Simulation summary

Calculations on CuLaSrO4 (space group Cmmm) with DFT (PBEsol) yield an atomic volume of 12.9 Å³/atom. With DFT (PBE), we obtain for Zn7S4Se3 (space group R3m) (R3m configuration, 14% heteroatomic pairs) an atomic volume of 21.6 Å³/atom. Calculations on Nb2Al2Mg3BaO12 (space group I4mm) with DFT (r2SCAN) yield an atomic volume of 12.9 Å³/atom. With GFN1-xTB (tight binding), we obtain for SnSi4CGe4 (space group R3m) an atomic volume of 21.1 Å³/atom. With MACE-MPA-0 (machine-learned potential), we obtain for FeMnLaGe2 (space group I-4m2) (+3% uniaxial strain parallel to [110]) an atomic volume of 18.4 Å³/atom. Calculations on SiGe (space group P63/mmc) with optB86b-vdW yield an atomic volume of 18.1 Å³/atom. With DFT (PBE), we obtain for rutile tungsten dioxide an atomic volume of 11.2 Å³/atom. Experiment gives WO2 (P21/c) a volume of 11.09 Å³/atom (diffraction). With Tersoff (force field), we obtain for GeSi7 (space group Amm2) (under 4.5 GPa) an atomic volume of 19.5 Å³/atom. With DFT (LDA), we obtain for Zn5Se2Te3 (space group I-4m2) (+1.5% uniaxial strain along [001]) an atomic volume of 25.6 Å³/atom. With DFT (PBE), we obtain for Ga3CrSr (space group P21/m) an atomic volume of 21.5 Å³/atom. Calculations on cuprostibite (dicopper antimonide) with DFT (PBE) yield an atomic volume of 16.7 Å³/atom. Experiment gives it a volume of 16.28 Å³/atom (diffraction). Calculations on MnMo (space group Cmmm) with MACE-MPA-0 (machine-learned potential) yield an atomic volume of 13.7 Å³/atom. Calculations on Li2NaH3 (space group P-3m1) (+2% uniaxial strain parallel to [11-20]) with DFT (PBE) yield an atomic volume of 10.2 Å³/atom. Calculations on orthorhombic tridymite (silica) (space group C2221) (biaxially strained by +1.5% in the (001) plane) with DFT (PBEsol) yield an atomic volume of 15.9 Å³/atom. In experiments on unstrained SiO2 (C2221), the volume is 15.08 Å³/atom (diffraction). Calculations on zinc-blende GaAs (space group F-43m) with DFT (r2SCAN) yield an atomic volume of 22.7 Å³/atom. When GaAs (F-43m) is measured, the volume is 22.59 Å³/atom (diffraction). With PET-OMat-S (machine-learned potential), we obtain for Zn4CoTh (space group Cmcm) an atomic volume of 17.7 Å³/atom. Calculations on CaAg (space group Cmcm) with PET-MAD-S 1.6 (machine-learned potential) yield an atomic volume of 26.8 Å³/atom. Experimentally, CaAg (Cmcm) has a volume of 27.05 Å³/atom (diffraction). With DFT (PBE), we obtain for W2MoSi6 (space group C222) (+2.4% biaxial strain in the (100) plane) an atomic volume of 14.2 Å³/atom. With DFT (PBEsol), we obtain for orthorhombic NiTiSi (biaxially strained by +3% in the (001) plane) an atomic volume of 13.3 Å³/atom. Measurements on unstrained NiTiSi (Pnma) find a volume of 13.19 Å³/atom (diffraction). Calculations on WTiN2 (space group R-3m) with DFT (PBE) yield an atomic volume of 9.9 Å³/atom. Calculations on CrVB7C (space group Pm) with DFT (PBEsol) yield an atomic volume of 7.3 Å³/atom. Calculations on PbSnO2S (space group Amm2) with SevenNet-l3i5 (machine-learned potential) yield an atomic volume of 17.4 Å³/atom. Calculations on Ta2O5 (tantalum pentoxide) (space group Pmm2) (biaxially strained by -1% in the (001) plane) with DFT (PBE) yield an atomic volume of 12.6 Å³/atom. In experiments on unstrained Ta2O5 (Pmmm), the volume is 12.73 Å³/atom (diffraction). Calculations on Si3Ge2Sn (space group P3m1) (biaxially strained by -0.5% in the (0001) plane) with PET-MAD-S 1.6 (machine-learned potential) yield an atomic volume of 23.1 Å³/atom.